Computed values

Calculations on NaMnSi<sub>2</sub>O<sub>6</sub> (C2/c, monoclinic) with r²SCAN+rVV10 yield a mean atomic volume of 10.5 A^3/atom. In experiments on NaMnSi2O6 (C2/c), the volume is 10.60 Å³/atom (diffraction).
Calculations on NbMoWPt<sub>2</sub>Si<sub>6</sub> (Cm, monoclinic) with HSE yield a mean atomic volume of 14.4 A^3/atom.